Calculated properties

According to r2SCAN, CsKMgS2 [P-4m2] has a V/N of 30.5 Å3/atom.
According to mBJ, ScNbO4 (scandium orthoniobate) [P-4m2] has a mh* (harmonic average over directions) of 1.443 mₑ.
At the PET-MAD-S 1.6 (machine-learned potential) level, Al2Zr4CN [P-3m1] shows an elastic tensor component C44 of 101.6 GPa.
At the PBE level, ZrMnO3 [R3c] (-3% equibiaxial strain in (0001), other strain components zero) (remark: doubtful) shows an electron band mass of 1.77 mₑ.
At the PET-MAD-S 1.6 (machine-learned potential) level, SnSi4C3Ge2 [R3m] (at 2 GPa) shows a V/N of 15.1 Å3/atom.
At the PBE level, L10 iron platinum [P4/mmm] shows an average DOS within approximately ±0.2 eV of the Fermi level of 0.664 states/eV per atom, a Fermi-surface average of vF of 4.961 10⁵ m/s, a spin polarization near EF of -41.48 % and a maximum local spin moment of 2.926 Bohr magnetons. Measurements on FePt (P4/mmm) find an ordered moment of 2.8 μB (for Fe, by neutron diffraction, on a bulk sample).
At the PET-OMat-S (machine-learned potential) level, a 2D sheet of MoWS2Se2 (+2.25% in-plane biaxial strain) (remark: without LO-TO splitting) shows a highest optical phonon frequency at Γ of 389 cm-1.
According to PBE, vacancy-ordered double perovskite cesium hexachlorostannate(IV) has a density ρ of 3.184 g cm⁻³, an average distance from each atom to its closest neighbor of 2.775 Å, a lattice parameter a of 10.76 Å and an average Cs-site bond length (12 nearest neighbors) of 3.810 Å. Measurements on it find a = 10.381 Å (cubic).
At the PBEsol level, Zn2CaN2 [P-3m1] shows a V/N of 12.1 Å3/atom.
According to LDA, CrMoSe6 [Fm-3m] (lattice fixed to that of MoCrS6) has an average DOS within approximately ±0.2 eV of the Fermi level of 0.779 states/eV per atom, a spin polarization near EF of 10.87 % and a maximum local spin moment of 1.067 Bohr magnetons.
According to MACE-MPA-0 (machine-learned potential), cubic BaF2 [Fm-3m] (-3% biaxial strain in the (110) plane, other dimensions held) (remark: without LO-TO splitting) has a highest optical phonon frequency at Γ of 266 cm-1. Measurements on unstrained BaF2 (fluorite, Fm-3m) find a highest zone-centre phonon of 240.9 cm⁻¹ (single crystal, 300 K, Raman spectroscopy).
At the WC level, ZrTiO4 [Cmmm] (remark: doubtful: it includes the strain energy of another functional's geometry) shows a total energy with respect to the R-3m structure of -90.60 meV per atom.
According to HSE06, Ga2TeSe [P-6m2] (under biaxial strain of -1.2% in the (0001) plane) has a calculated band-gap energy of 1.11 eV. Measurements on GaTe0.5Se0.5 (alloy, monoclinic, C2/m) find a band gap of 1.8 eV (nanostructure, photoluminescence).
According to PBEsol, GaIn3O6 [R3] (under biaxial strain of -1.6% in the (0001) plane) has an electron band mass of 0.18 mₑ.
According to PBE, Al4P2AsSb [R3m] has a mh* (harmonic average over directions) of 0.273 mₑ, an arithmetic mean of the Voigt and Reuss shear moduli of 39.21 GPa, an aggregate Young's modulus Y (VRH) of 98.54 GPa, an elastic tensor component C11 of 125.9 GPa and an elastic tensor component C12 of 40.45 GPa.
At the MACE-MPA-0 (machine-learned potential) level, Sn2FeNiSm [I-4m2] shows a V/N of 20.6 Å3/atom.
According to rev-vdW-DF2, SnCuO2 [P4mm] (under biaxial strain of +3% in the (001) plane) has a V/N of 15.4 Å3/atom.
At the LDA level, tetragonal MnCuAs (under biaxial strain of +3% in the (001) plane) shows a magnetization M of 0.00 μ_B/atom.
According to PBEsol, ScInN2 [Pna21] has a density ρ of 5.271 g cm⁻³, an average distance from each atom to its closest neighbor of 2.107 Å, a lattice parameter a of 6.117 Å, a unit cell dimension b of 7.052 Å, a lattice constant c of 5.486 Å and a shortest In–X distance (X any atom) of 2.157 Å.
At the PBEsol level, FeNi [P-6m2] shows a V/N of 10.8 Å3/atom. Experiment gives FeNi (P4/mmm) a volume of 11.49 Å³/atom (diffraction).
At the PBE+D3(BJ) level, SnTiNb2S8 [P3m1] shows a heat of formation of -1.03 eV atom⁻¹.
According to rev-vdW-DF2, MnCl2 (manganese dichloride) [C2/m] (strained +2.25% in shear between [100] and [010]) has a magnetization M of 0.00 μ_B/atom.
At the PBE level, GeC (germanium carbide) [Pm] shows a V/N of 12.7 Å3/atom.
According to PBEsol, AlInP2 [P-4m2] (+0.5% axial strain in the [001] direction) has a mean transverse normal strain of -0.172 %.